{"compound": "LiZnVO4", "space_group": "Pna21, No. 33", "method": "r²SCAN", "volume per atom [Å^3/atom]": 12.9}
{"compound": "Fe5AlSi4", "space_group": "Cmmm", "method": "r²SCAN", "volume per atom [Å^3/atom]": 10.3}
{"compound": "Ca2PN3", "space_group": "Cmc21, No. 36", "method": "r²SCAN", "volume per atom [Å^3/atom]": 13.8}
{"compound": "Ca2Pd2H", "space_group": "I4/mmm", "method": "r²SCAN", "volume per atom [Å^3/atom]": 17.7}
{"compound": "Na2SnO2", "space_group": "C2/m, No. 12", "method": "vdW-DF-cx", "volume per atom [Å^3/atom]": 16.6}
{"compound": "RbPt", "space_group": "P63/mmc, No. 194", "method": "GGA-PBE", "volume per atom [Å^3/atom]": 35.2}
{"compound": "ZnBeTe2", "space_group": "Pmc21, No. 26", "method": "r2SCAN+rVV10", "volume per atom [Å^3/atom]": 25.2}
{"compound": "MgSiO3", "space_group": "P-1", "method": "r²SCAN", "volume per atom [Å^3/atom]": 10.8, "expt.": "MgSiO3 (Pbca): volume = 10.39 Å³/atom (diffraction)"}
{"compound": "AgCd4Te5", "space_group": "Imm2", "method": "GGA-PBE", "volume per atom [Å^3/atom]": 35.3}
{"compound": "tetragonal LaSeF", "method": "r2SCAN+rVV10", "volume per atom [Å^3/atom]": 20.4}
{"compound": "PbTeO3", "space_group": "I4mm", "method": "rev-vdW-DF2", "volume per atom [Å^3/atom]": 19.1, "expt.": "PbTeO3 (C2/c): volume = 17.46 Å³/atom (295 K, diffraction)"}
{"compound": "HfOS", "space_group": "P213, No. 198", "method": "r²SCAN", "volume per atom [Å^3/atom]": 15.3}